Computed values

Crystal, Space group, Case, Theory, Remark, Result, expt.
Lu2Ru, I4/mmm, -, r2SCAN, -, magnetization M 0.00 μB per atom, -
Ca3GeTe4, R3m, (11-20) surface, r2SCAN+rVV10, -, surface formation energy 0.57 J/m2, -
LuYO2(O2), Cm, Sr on Y's site, "r2SCAN, against HSE06's band edges", -, deepest defect level measured from the nearest band edge 1.24 eV; dopant acceptor ionization energy EA − EV 1.24 eV, -
CuIn3P2S2, "P-4m2, No. 115", -, HSE06, -, computed direct gap Eg^dir 1.02 eV, -
lanthanum platinum boride (LaPt4B), "P6/mmm, No. 191", -, r2SCAN, -, V/N 16.7 Å³ per atom, -
KBC7, "P-6m2, No. 187", (0001) slab, r2SCAN+rVV10, -, vacuum work function 1.51 eV, -
indium titanium telluride (In2TiTe4), "I-4, No. 82", -, r2SCAN+rVV10, -, density 5.31 g/cm3; E_compound − E_competing phases 164 meV/atom; cohesive energy per atom 3.33 eV atom⁻¹, -
Cs3BAs2, "C2/c, No. 15", (001) slab, r2SCAN+rVV10, -, surface formation energy 0.29 J/m2, -
Tl4ZrTe4, R-3, -, r2SCAN+rVV10, -, density 7.85 g/cm3; E_compound − E_competing phases 32 meV/atom; cohesive energy per atom 3.39 eV atom⁻¹, -
Sr4GeTe2, "I-42d, No. 122", -, r2SCAN, -, magnetization M 0.00 μB per atom, -
lanthanum tungsten oxide (La5W2O12), "C2/m, No. 12", -, r2SCAN+U+rVV10, -, shear elastic modulus 61 GPa; modulus of elasticity 161 GPa, -
potassium magnesium titanium fluoride (K2Mg4TiF14), "C2/m, No. 12", -, r2SCAN, -, B0 53 GPa, -
copper manganese selenide (CuMnSe2), "I-42d, No. 122", (112) slab, r2SCAN, -, surface formation energy 0.42 J/m2, -
intermetallic Fe2RhPd, "P4mm, No. 99", -, r2SCAN, -, ΔEf -0.10 eV atom⁻¹, -
Mn4GeSi3, R3, (10-11) surface, r2SCAN, -, surface formation energy 1.58 J/m2, -
AgBi16Zr15O56, P1, -, r2SCAN, -, density 7.26 g/cm3, -
Mn5GeB2, I4/mcm, (001) surface, r2SCAN, -, surface formation energy 1.59 J/m2, -
CdTa27WSi8N40, "P3m1, No. 156", -, r2SCAN, -, ΔEf -1.24 eV atom⁻¹, -
gold molybdenum oxide (Au2MoO4), "P4/nbm, No. 125", -, r2SCAN, -, B0 64 GPa, -
Al3BC, "Ibca, No. 73", -, r2SCAN, -, density 2.85 g/cm3; E_compound − E_competing phases 101 meV/atom; cohesive energy per atom 5.01 eV atom⁻¹; electronic DOS g(EF) 0.03 per eV per atom, -
Ca2NdN2Cl, "P-3m1, No. 164", -, vdW-DF-cx, 4f levels left out, computed energy band gap 1.14 eV, -
rhenium telluride (ReTe3), "Im-3, No. 204", -, r2SCAN+rVV10, -, B0 88 GPa, -
molybdenum oxide (MoO3), "Ama2, No. 40", -, r2SCAN, -, ΔEf -2.00 eV atom⁻¹, "MoO3 (Pnma): formation enthalpy = -745.3 kJ/mol, or -1.931 eV/atom (298 K, Kubaschewski thermochemical tables)"
wurtzite-derived BeCN2, -, element: Be, "r2SCAN, initial state alone", -, mean initial-state Be 1s core-level binding energy 108.49 eV; site-to-site spread (max − min) of Be 1s binding energies in the initial-state approximation 0.00 eV, -